Simulation summary

rutile titanium dioxide, (100) surface plane, 11.5 Å film by PBE+U => ionisation energy 7.59 eV [experimental value: TiO2 (P42/mnm): ionisation energy = 7.36 eV (single crystal, (001) face, photoelectron spectroscopy)]
Mg5CdO6 (space group C2/m), (100) surface, 9.2 Å film by DFT (LDA) => ionisation energy 4.79 eV